r2SCAN predicts that ScIr5Zn4 in C2/m has a volume per atom of 14.1 Å³ per atom.
Experiment gives AuCd (Pm-3m) a volume of 18.30 Å³/atom (diffraction). r2SCAN predicts that AuCd in P2221 has a volume per atom of 19.8 Å³ per atom.
r²SCAN+U gives vanadium dioxychloride in Ima2 a volume per atom of 15.5 Å³ per atom.
PBE predicts that Cs3KO in P63/mmc has a volume per atom of 66.4 Å³ per atom.